Simulation summary

| formula | symmetry | system | functional | remark | result | lab value |
|---|---|---|---|---|---|---|
| LaMg2ZnP3 | P6_3/mmc | (10-10) face | DFT-r2SCAN | - | ionization energy 4.53 eV | - |
| Zn4Te3Se | P-43m | Na interstitial | a hydrogen-like model (on r2SCAN+rVV10's band mass) | a hydrogen-like estimate | donor transition level below the conduction band minimum 0.02 eV; min(ET − EV, EC − ET) for the deepest defect level 0.02 eV | - |
| double hexagonal close-packed La | - | without spin polarization | r2SCAN+rVV10 | - | average volume per atom 36.0 Å3/atom | La (P63/mmc): volume 37.42 Å³/atom (diffraction) |
| La3YO6 | R-3 | C interstitial | r2SCAN, against HSE06's band edges | - | donor transition level below the conduction band minimum 2.26 eV; acceptor ionization energy 3.87 eV; min(ET − EV, EC − ET) for the deepest defect level 2.51 eV | - |
| La12MgNi6 | Im-3 | - | r2SCAN+rVV10 | - | equilibrium crystal shape (ECS) elongation 1; equilibrium morphology flatness 1; ⟨γ⟩_Wulff 1.03 J/m^2; energy of formation of a 5 nm nanocrystal 0.010 eV per atom; degree of sphericity of the equilibrium crystal habit 0.98; proportion of the equilibrium crystal habit covered by {100} faces 11.7 % | - |
| Sr2V3O9 | Cc | - | r2SCAN+U+rVV10 | - | D_calc 4.30 g/cm3; energy relative to competing phases -8 meV per atom | - |
| Y2Zr2N3 | C2/m | (31-1) surface | DFT-r2SCAN | - | r²SCAN ΔE_ads(H) -0.975 eV | - |
| Sr2HfO4 | P42/ncm | Lu on Hf's site | r2SCAN, against HSE06's band edges | - | acceptor ionization energy 1.49 eV; min(ET − EV, EC − ET) for the deepest defect level 1.49 eV | - |
| Mg3V4(PO4)6 | P-1 | - | r2SCAN+U | - | heat of formation -2.71 eV per atom | - |
| LiCaBi | Pnma | - | r2SCAN+rVV10 | - | equilibrium crystal shape (ECS) elongation 1.05; equilibrium morphology flatness 1.01; fractional area of the dominant set of symmetry-equivalent faces on the Wulff polyhedron 23 %; ⟨γ⟩_Wulff 0.776 J/m^2; energy of formation of a 5 nm nanocrystal -0.812 eV per atom; degree of sphericity of the equilibrium crystal habit 0.95 | - |
| NiRhP | P4/nmm | (111) surface, no spin | DFT-r2SCAN | - | surface energy per unit area 1.60 J/m^2 | - |
| Zr3Si2 | P4/mbm | - | DFT-r2SCAN | - | average volume per atom 18.7 Å3/atom | - |
| CoCu3 | R-3m | - | DFT-r2SCAN | - | D_calc 9.15 g/cm3; energy relative to competing phases 69 meV per atom; cohesive energy 4.03 eV per atom; total density of states (TDOS) at EF 0.46 per eV per atom | - |
| Lu2NiAg | P4/mmm | - | DFT-r2SCAN | - | computed VBM–CBM gap 0.00 eV | - |
| Gd2Mo3O12 | C2/c | - | r2SCAN+U+rVV10 | - | heat of formation -2.59 eV per atom | - |
| Zr5TaC6 | C2/m | - | r2SCAN+rVV10 | - | average volume per atom 12.6 Å3/atom | - |